Calculated properties

Crystal & Symmetry & Functional & Remark & Result & experiment \\
\hline
AcCuZnP$_2$ & P3m1, #156 & DFT-r2SCAN & - & energy separation between the two highest valence bands 0.00 eV & - \\
LiCu$_2$Ge & Fm-3m, #225 & DFT-r2SCAN & - & V/N 12.4 Å³ per atom & volume = 12.78 Å³/atom (diffraction) \\
BaMgAu$_2$In & I-4m2, #119 & DFT-r2SCAN & - & elastic shear modulus 16.2 GPa; Young modulus 44.4 GPa; Poisson coefficient 0.37; ρ$_{calc}$ 8.67 g/cm³; incompressibility K 56.3 GPa; universal anisotropy index (5G_V/G$_R$ + K$_V$/K$_R$ − 6) 0.73 & - \\
PdCuAuIn & Pmmm, #47 & DFT-r2SCAN & metallic, and in good metals electrons carry most of the heat & electronic thermal conductivity κ$_e$ at 300 K estimated using the Wiedemann-Franz law 79 W/(m·K); B/G 3.99; P-wave velocity V$_P$ 3.90 km s⁻¹; sound velocity v$_T$ (shear mode) 1.69 km s⁻¹; average speed of sound 1.91 km s⁻¹; Debye temperature θ$_D$ 226 K; minimum lattice thermal conductivity κ$_{min}$ 0.64 W/(m·K) & - \\
YPd$_6$Cu & P4/mmm, #123 & DFT-r2SCAN & - & formation energy from the elements -0.44 eV atom⁻¹ & - \\
Hg2TcO4 & I-42m & r2SCAN+rVV10 & - & calculated E$_{gap}$ with SO coupling 0.00 eV & - \\
TaWN & P4/nmm, #129 & DFT-HSE06 & - & calculated band-gap energy 0.00 eV & - \\
CsAg$_2$BiCl$_6$ & R3, #146 & r2SCAN+rVV10 & - & CBM effective mass 1.20 m₀ & - \\
SnP$_2$Se$_3$S$_3$ & R3, #146 & r2SCAN+rVV10 & - & V$_{zz}$(Sn) -1.09 ×10²¹ V/m²; asymmetry parameter of the electric field gradient at Sn 0.00; V$_{zz}$(Se) -41.5 ×10²¹ V/m²; asymmetry parameter of the electric field gradient at Se 0.96; V$_{zz}$(S) 17.2 ×10²¹ V/m²; asymmetry parameter of the electric field gradient at S 0.99 & - \\
BaPdAg$_2$In & Imm2, #44 & DFT-r2SCAN & - & elastic shear modulus 13.2 GPa; Young modulus 36.8 GPa; Poisson coefficient 0.39; ρ$_{calc}$ 7.74 g/cm³; incompressibility K 52.8 GPa; universal anisotropy index (5G_V/G$_R$ + K$_V$/K$_R$ − 6) 1.2 & - \\
C$_{13}$H$_{14}$Cl$_2$N$_4$OZn & P2/c, #13 & r2SCAN+rVV10 & - & energy above the convex hull 174 meV/atom; cohesive energy 4.80 eV atom⁻¹; ρ$_{calc}$ 1.79 g/cm³ & - \\
C10H12CdN4O4 & P-1 & r2SCAN+rVV10 & - & formation energy from the elements -0.34 eV atom⁻¹ & - \\